Simulation summary

Formula & Symmetry & observed & Theory & Result \\
\hline
LaY2Te4 & Cmcm & - & r²SCAN+rVV10 & density of states at the Fermi level with spin-orbit coupling 0.40 per eV per atom \\
Li6CuB4O10 & P-1, triclinic & Li6CuB4O10 (P1): volume 9.40 Å³/atom (153 K, diffraction) & r²SCAN+U & cell volume per atom 9.4 Å³/atom \\
Rb2In2Sb2O & C2/m, monoclinic & - & r²SCAN+rVV10 shifted to the HSE06 gap & theoretical absorption onset energy minus bandgap 0.32 eV; photon energy hν at the 10 per micron onset of direct absorption 2.16 eV; direct contribution to the absorption coefficient at 589 nm 7.3 per μm; η_max of an ideal 0.5 μm thick solar cell (direct transitions only) 25.5 % \\
Ti5Zn2Sn & I4/mmm & - & r2SCAN meta-GGA & cell volume per atom 16.8 Å³/atom \\